compound	symmetry	system	method	remark	result	experiment
CdGeAsP	I2_12_12_1	(110)-oriented surface	band alignment (HSE06, as a correction to r2SCAN+rVV10)	-	lowest carrier injection barrier from CdTe calculated with the HSE06 hybrid functional -0.41 eV; VBO for holes coming from CdTe (HSE06, most stable face) -0.41 eV; HSE06 CBO vs. CdTe at the lowest-energy facet -0.04 eV	-
TaAlGe	P3212	-	DFT (r2SCAN)	-	weighted surface energy γ̄ (Wulff shape) 1.84 J m⁻²; fraction of the Wulff shape covered by the predominant {hkl} family 39.4 %; degree of flatness of the equilibrium particle shape 1; elongation of the equilibrium crystal shape 1.18; Wulff shape sphericity Ψ 0.96; 5 nm particle formation energy -0.034 eV per atom	-
ZrPt2In7	I4/mmm	(105)-oriented surface	DFT (r2SCAN)	-	surface energy γ 0.88 J m⁻²	-
InGaS3	Cmc2_1	-	hybrid DFT (HSE06)	-	calculated energy band gap 2.76 eV	InGaS3 (P61): band gap = 2.73 eV (imaging spectroscopic ellipsometry)
CrP4	C2/c	-	DFT (PBEsol)	-	calculated energy band gap 0.00 eV	-
Sc2BiSe	R-3m	-	r2SCAN+rVV10	-	calculated energy band gap 0.00 eV	-
CaMg6Hf(BO3)6	R-3	-	DFT (r2SCAN)	-	magnetization M 0.00 μB per atom	-
NiSb7As24Te48	P1	-	r2SCAN+rVV10	-	density 5.94 g/cc; decomposition energy ΔEd (compound minus competing phases) 35 meV atom⁻¹; E_coh per atom 2.74 eV per atom; D(EF) 0.00 per eV per atom	-
La3GaO6	Cmc21	(110) surface	the study of adsorption in HSE06 (starting from r2SCAN's structures)	-	HSE06-calculated fluorine adsorption energy ΔE_F 0.63 eV	-
Ba15Cu8MnO24	P1	-	r2SCAN+U	-	shear modulus 37 GPa; E 98 GPa	-
Ga2MoO6	P4_2/mnm	Mg at an interstitial site (Mg_i)	DFT (r2SCAN)	with one Ga atom pushed out of its site	insertion voltage for a single Mg atom 1.80 V; partial atomic volume of a single added Mg atom 20.8 Å³	-
RbPt4Ge4	I4/m	-	DFT (r2SCAN)	-	magnetization M 0.00 μB per atom	-
TiNb4C4	C2	-	DFT (r2SCAN)	-	magnetization M 0.00 μB per atom	-
Nb13V26C26O	R3	ISPIN = 1	DFT (r2SCAN)	-	V/N 11.1 Å3/atom	-
HgZn2Te3	Cc	(101)-oriented surface	r2SCAN+rVV10	-	surface energy γ 0.37 J m⁻²	-
Ag15CuCd8Si8S32	P1	(11-1)-oriented surface	DFT (r2SCAN)	-	surface energy γ 0.23 J m⁻²	-
Rh5Pb3	Pbam	(201)-oriented surface	DFT (r2SCAN)	-	molecular H2O adsorption energy (DFT, r2SCAN) -0.49 eV	-
Cd2Sn2SbAs3	C2	H at an interstitial site (H_i)	a hydrogen-like model (on r2SCAN+rVV10's band mass)	a hydrogen-like estimate	energy separation between the deepest defect level and the nearest band edge 0.00 eV; donor energy level below the bottom of the conduction band 0.00 eV	-
LaSnO	P4/nmm	-	r2SCAN+rVV10	-	shear modulus 30 GPa; E 79 GPa	-
Sc2VIr5B2	P4/mbm	(311) surface, another cut	DFT (r2SCAN)	-	surface energy γ 2.27 J m⁻²	-
In2SnBr6	P-1	-	the RPA on parting layers (on PBEsol's orbitals, with r2SCAN+rVV10's spacing and relaxation)	-	RPA interlayer binding energy 8.4 meV/Å²	-
SrLaMgRuO6	P2_1	-	DFT (r2SCAN)	-	calculated energy band gap 1.20 eV	-
GaZr4N3	P6_3/mmc	-	DFT (r2SCAN)	-	K0 194 GPa	-
GaTi2F9	P-3m1	-	DFT (r2SCAN)	with most of the surface rearranged	elongation of the equilibrium crystal shape 1; degree of flatness of the equilibrium particle shape 1.27; fraction of the Wulff shape covered by the predominant {hkl} family 59 %; weighted surface energy γ̄ (Wulff shape) 0.312 J m⁻²; 5 nm particle formation energy -3.340 eV per atom; Wulff shape sphericity Ψ 0.84	-